{"compound": "CrSn2O6", "space_group": "P42/mnm", "system": "under uniaxial strain of -1.6% in the [110] direction", "method": "v2-sregTM", "largest on-site spin moment [μ_B]": 1.945, "median optical transition energy E_med [eV]": 4.904}
{"compound": "HfVS3Te", "space_group": "P3m1", "system": "+1.5% (0001) biaxial strain", "method": "DFT-HSE06", "remark": "doubtful: the k-mesh, or the interpolation on it, may be too coarse", "largest on-site spin moment [μ_B]": 1.748}
{"compound": "VTe2", "space_group": "P63mc", "method": "DFT-HSE06", "largest on-site spin moment [μ_B]": 1.852}
{"compound": "wolframite-type NiMoO4", "system": "external pressure of 10 GPa", "method": "DFT-r2SCAN", "largest on-site spin moment [μ_B]": 1.604, "experiment": "NiMoO4 (C2/m) at ambient pressure: ordered moment = 1.62 μB (for Ni, 1.5 K, neutron powder diffraction)"}
{"compound": "TlAgMnSnBr6", "space_group": "R3", "method": "DFT-HSE06", "largest on-site spin moment [μ_B]": 4.559, "median optical transition energy E_med [eV]": 7.243}
{"compound": "FeSbO4", "space_group": "I41md", "system": "collinear AFM, moments changing sign from one (001) plane to the next", "method": "DFT-PBEsol", "largest on-site spin moment [μ_B]": 3.742, "E − E_FM (reference started ferromagnetic) [meV per Fe atom]": 19.07}
{"compound": "Hf4CrCN4", "space_group": "I4mm", "method": "HSEsol", "largest on-site spin moment [μ_B]": 3.234}
{"compound": "BiVF6", "space_group": "R-3", "system": "on the lattice of BiCrF6", "method": "DFT-HSE06", "largest on-site spin moment [μ_B]": 1.869}
{"compound": "CuGeF6", "space_group": "P3", "method": "DFT-r2SCAN", "largest on-site spin moment [μ_B]": 0.915, "relative energy vs. R-3 ordering [meV per atom]": 68.57}
{"compound": "Cs2RbCuF6", "space_group": "Fm-3m", "method": "vdW-DF-cx", "largest on-site spin moment [μ_B]": 1.050}
{"compound": "Cr3As2O8", "space_group": "P-1", "system": "at the lattice parameters of Cu3As2O8", "method": "DFT-r2SCAN", "remark": "doubtful: two programs disagree under PBEsol", "largest on-site spin moment [μ_B]": 3.224}
{"compound": "BaMnCO3F2", "space_group": "P63/m", "system": "collinear AFM, moments changing sign from one (0001) plane to the next", "method": "DFT-r2SCAN", "largest on-site spin moment [μ_B]": 4.309, "energy referenced to the solution from a ferromagnetic initial guess [meV per Mn atom]": 0.01}
{"compound": "Ba2Fe2O5", "space_group": "P4/mmm", "system": "90° spiral magnetic order", "method": "DFT-PBEsol", "largest on-site spin moment [μ_B]": 3.165, "experiment": "BaFeO2.5 (monoclinic vacancy-ordered perovskite, P21/c): ordered moment = 4.2 μB (for Fe, 300 K, neutron powder diffraction)"}
{"compound": "Ce2PdIn8", "space_group": "P4/mmm", "system": "external pressure of 4 GPa", "method": "DFT-PBEsol", "largest on-site spin moment [μ_B]": 0.403}
{"compound": "VF4", "space_group": "P21/c", "system": "ferromagnetic", "method": "r2SCAN+D3(BJ)", "largest on-site spin moment [μ_B]": 1.009}
{"compound": "MnC2N2S2", "space_group": "C2/m", "system": "spins parallel", "method": "HSE06+D3(BJ)", "largest on-site spin moment [μ_B]": 4.495, "experiment": "MnC2N2S2 (C2/m): ordered moment = 4.02 μB (for Mn, 1.5 K, neutron powder diffraction)"}
{"compound": "epsilon-Fe3N", "system": "90° spiral magnetic order", "method": "DFT-PBEsol", "largest on-site spin moment [μ_B]": 1.772, "total energy with respect to the ferromagnetically initialised state [meV per Fe atom]": 77.85, "experiment": "Fe3N (P6322): ordered moment = 2.2 μB (powder, for Fe, 4.2 K, time-of-flight neutron diffraction)"}
{"compound": "Li3CuF6", "space_group": "R3", "method": "DFT-r2SCAN", "largest on-site spin moment [μ_B]": 1.155}
{"compound": "GdGaO3", "space_group": "Pm-3m", "method": "TPSSh", "largest on-site spin moment [μ_B]": 6.744}
{"compound": "Ba2OsBiO6", "space_group": "R-3", "method": "DFT-r2SCAN", "largest on-site spin moment [μ_B]": 2.143}
{"compound": "Ti3WO8", "space_group": "Immm", "method": "DFT-r2SCAN", "remark": "doubtful", "largest on-site spin moment [μ_B]": 0.588}
{"compound": "CoNiF5", "space_group": "C2/c", "method": "PBE+U", "largest on-site spin moment [μ_B]": 3.230}
{"compound": "VGaO3", "space_group": "R3c", "system": "on the lattice of AlGaO3", "method": "DFT-HSE06", "largest on-site spin moment [μ_B]": 1.862}
{"compound": "CdMn2GeO6", "space_group": "R3", "method": "DFT-r2SCAN", "largest on-site spin moment [μ_B]": 4.445}
{"compound": "Na2ScTiSe4", "space_group": "P2/m", "method": "DFT-HSE06", "largest on-site spin moment [μ_B]": 0.894}
{"compound": "Zr2TiVS8", "space_group": "P-3m1", "system": "external pressure of 4 GPa", "method": "LDA (VWN)+U", "largest on-site spin moment [μ_B]": 1.200}
{"compound": "AcMnTeO6", "space_group": "P-31m", "method": "HSE03", "remark": "not the ground state", "largest on-site spin moment [μ_B]": 3.074}
{"compound": "MgVN2", "space_group": "R-3m", "system": "collinear AFM, moments changing sign from one (11-20) plane to the next", "method": "DFT-HSE06", "remark": "doubtful: the cells may be in different spin or electronic states, so their differences needn't come from the stated change", "largest on-site spin moment [μ_B]": 0.808}
{"compound": "MgMnCoPt", "space_group": "F-43m", "method": "DFT-PBEsol", "largest on-site spin moment [μ_B]": 3.137}
{"compound": "MnBAsO", "space_group": "Pmc21", "system": "external pressure of 6 GPa", "method": "DFT-HSE06", "largest on-site spin moment [μ_B]": 3.980}
{"compound": "Na3CrF6", "space_group": "P-31c", "method": "DFT-r2SCAN", "largest on-site spin moment [μ_B]": 2.395}
{"compound": "MoCo2Al", "space_group": "Fm-3m", "system": "↑↓↑↓ spin order", "method": "DFT-PBEsol", "largest on-site spin moment [μ_B]": 0.881, "relative energy vs. the run started with all spins parallel [meV per Co atom]": 34.25}